{"compound": "(110)-oriented ordered LaIn0.5Ga0.5 surface", "space_group": "No. 225", "system": "10.8 Å slab", "method": "DFT (r2SCAN)", "specific surface energy [J m-2]": 0.8}
{"compound": "Sc-Rh-Pd-Ga compound Sc3Rh2PdGa3", "space_group": "No. 189", "system": "(10-10) face, 6.2 Å slab", "method": "vdW-DF2", "remark": "doubtful: it includes the strain energy of another functional's geometry", "specific surface energy [J m-2]": 1.3}
{"compound": "SnPS3", "space_group": "No. 148", "system": "2D sheet, thickness of 3 layers", "method": "rev-vdW-DF2", "remark": "doubtful: two programs disagree under rev-vdW-DF2", "electron band mass [m₀]": 1.24}
{"compound": "calcium aluminum oxide (CaAl2O4)", "space_group": "No. 11", "system": "(010) face, 7.5 Å slab", "method": "HSEsol", "EA [eV]": 1.0}
{"compound": "manganese aluminum tin carbide (Mn4AlSnC2)", "space_group": "No. 187", "system": "(11-20) face, 7.3 Å slab", "method": "HISS", "remark": "not the ground state; doubtful: it includes the strain energy of another functional's geometry", "specific surface energy [J m-2]": 1.2}
{"compound": "CsK3Hf4Te8", "space_group": "R3m", "method": "DFT (r2SCAN)", "computed bandgap energy [eV]": 0.0}
{"compound": "BiTeO4", "space_group": "Cc", "system": "neutral O vacancy (site 3 of 8), 24-atom cell", "method": "DFT (r2SCAN)", "maximum change in position of a host atom [Å]": 0.444}
{"compound": "strontium scandium silver telluride (SrScAgTe3)", "space_group": "No. 11", "system": "(010) face, 8.5 Å slab", "method": "DFT (r2SCAN)", "specific surface energy [J m-2]": 0.5}
{"compound": "Cs4Au2AsP", "space_group": "No. 38", "method": "DFT (r2SCAN)", "orientationally averaged effective hole mass (harmonic average) [m₀]": 0.896, "Voigt–Reuss–Hill shear modulus [GPa]": 6.08, "isotropic Young's modulus in the Voigt–Reuss–Hill (VRH) scheme [GPa]": 16.45, "energy of mixing ΔE_mix (reference states: Cs2AuAs and Cs2AuP, both in space group Cmcm) [meV per atom]": -0.299, "Poisson's ratio (Hill)": 0.352, "longitudinal sound velocity vl (polycrystalline) [km s⁻¹]": 2.123}
{"compound": "silver aluminum gallium sulfide (Ag4AlGa3S8)", "space_group": "No. 5", "method": "hybrid DFT (HSE06)", "computed bandgap energy [eV]": 2.5}
{"compound": "barium aluminum oxide (Ba3Al2O6)", "space_group": "No. 139", "method": "rigid-ion Morse (force field)", "cell volume per atom [Å3/atom]": 15}
{"compound": "hexagonal GaTe", "space_group": "No. 194", "method": "r2SCAN0", "computed largest eigenvalue gap in the neighborhood of the Fermi level [eV]": 1.692, "computed HOMO-LUMO gap [eV]": 1.692, "measured": "GaTe (P63/mmc): smallest direct gap 1.45 eV (film, optical transmission)"}
{"compound": "La2CoPdC", "space_group": "P4/mmm", "method": "DFT (r2SCAN)", "N(E) within ~0.4 eV of EF [states/eV per atom]": 0.508}
{"compound": "strontium iridium silicide (SrIr2Si2)", "space_group": "No. 129", "method": "DFT (r2SCAN)", "a [Å]": 4.169, "unit-cell edge length c [Å]": 10.14, "ρ [g cm⁻³]": 9.960, "average nearest-neighbour interatomic distance [Å]": 2.586, "minimum nearest-neighbour distance [Å]": 2.426}
{"compound": "cesium cerium cadmium selenide (CsCeCdSe3)", "space_group": "No. 63", "system": "rubidium on the cesium site, sublattice concentration 1/6", "method": "DFT-PBEsol", "substitution energy E_sub [eV]": 0.2}
{"compound": "K3CuC4N4", "space_group": "No. 161", "system": "neutral nitrogen antisite on the carbon site (3-fold site), pure-element reservoirs, 24-atom supercell", "method": "MS0", "remark": "doubtful: it includes the strain energy of another functional's geometry", "formation energy [eV]": 1.0}
{"compound": "ZnSiO3", "space_group": "No. 72", "method": "AK13", "computed largest eigenvalue gap in the neighborhood of the Fermi level [eV]": 5.535, "computed HOMO-LUMO gap [eV]": 5.535}
{"compound": "La-Sc-Al compound LaSc2Al3", "space_group": "No. 123", "system": "(110) face, 4.9 Å slab", "method": "DFT-PBEsol", "N(E) within ~0.2 eV of EF [states/eV per atom]": 0.770}
{"compound": "Ba-Ca-La compound BaCaLa", "space_group": "No. 129", "system": "(100) face, 9.8 Å slab", "method": "r2SCAN+SOC", "electron work function [eV]": 2.5}
{"compound": "rubidium lithium zinc oxide (RbLiZnO2)", "space_group": "No. 12", "method": "DFT-PBEsol", "formation energy per atom [eV/atom]": -1.6}
{"compound": "La-In-Al compound LaInAl", "space_group": "No. 157", "system": "neutral aluminum self-interstitial, 27-atom host supercell", "method": "DFT (r2SCAN)", "remark": "doubtful: the cells may differ in a second way, such as a distortion that only some of them made, so their differences needn't come from the stated change", "N(E) within ~0.4 eV of EF [states/eV per atom]": 0.414}
{"compound": "Ti-Au-Zn compound Ti4AuZn", "space_group": "No. 123", "system": "(110) face, 6.4 Å slab", "method": "hybrid DFT (HSE06)", "electron work function [eV]": 4.2}
{"compound": "MgCd2S3", "space_group": "Immm", "system": "Se substituting for S (site 2 of 2), 1 in 15", "method": "r2SCAN-L", "computed largest eigenvalue gap in the neighborhood of the Fermi level [eV]": 0.977, "computed HOMO-LUMO gap [eV]": 0.977}
{"compound": "Ca-Cu-Ni compound Ca8Cu3Ni", "space_group": "No. 6", "method": "DFT-PBEsol", "N(E) within ~0.4 eV of EF [states/eV per atom]": 0.755, "energy of mixing ΔE_mix (reference states: Ca2Ni and Ca2Cu, both in space group Pnma) [meV per atom]": -1.064}
{"compound": "hafnium nickel selenide (Hf6NiSe2)", "space_group": "No. 189", "system": "(10-10) face, 6.3 Å slab", "method": "PET-OMat-S (machine-learned potential)", "specific surface energy [J m-2]": 1.0}
{"compound": "(110)-oriented ordered Sn0.5Ge0.5O2 surface", "space_group": "No. 109", "system": "9.2 Å slab", "method": "hybrid DFT (HSE06)", "computed bandgap energy [eV]": 3.6}
{"compound": "orthorhombic SiS2", "space_group": "No. 72", "system": "platinum on the silicon site, sublattice concentration 1/16", "method": "rVV10", "remark": "doubtful: it relaxed to a cell whose proportions differ from the given one's by over 8%", "computed largest eigenvalue gap in the neighborhood of the Fermi level [eV]": 1.185, "computed HOMO-LUMO gap [eV]": 0.801}
{"compound": "La-Pt-Ni-Pd compound LaPtNi2Pd2", "space_group": "No. 65", "method": "SG4", "cell volume per atom [Å3/atom]": 16}
{"compound": "zinc-blende BeS", "system": "iridium on the beryllium site, sublattice concentration 1/27", "method": "DFT (r2SCAN)", "total spin magnetic moment of the cell [μB]": 3, "largest on-site spin moment [μB]": 1.391}
{"compound": "molybdenum nitride (Mo2N3)", "space_group": "No. 8", "system": "(010) face, 17.1 Å slab", "method": "HISS", "remark": "doubtful: the gap is so narrow that the bands may be crossed or inverted", "computed bandgap energy [eV]": 0.1}
{"compound": "Pd-Au-Sn compound PdAu2Sn4", "space_group": "No. 12", "system": "(110) face, 11.7 Å slab", "method": "DFT (r2SCAN)", "N(E) within ~0.2 eV of EF [states/eV per atom]": 0.397}
{"compound": "Co-Cu-Al compound Co2Cu2Al", "space_group": "No. 139", "system": "(001) face, 14.2 Å slab", "method": "PBEsol+DMFT", "maximum long-time d-shell magnetic moment in the paramagnetic phase [μB]": 0.600, "largest equal-time local magnetic moment of any d shell [μB]": 1.449, "mass enhancement m*/m": 1.901}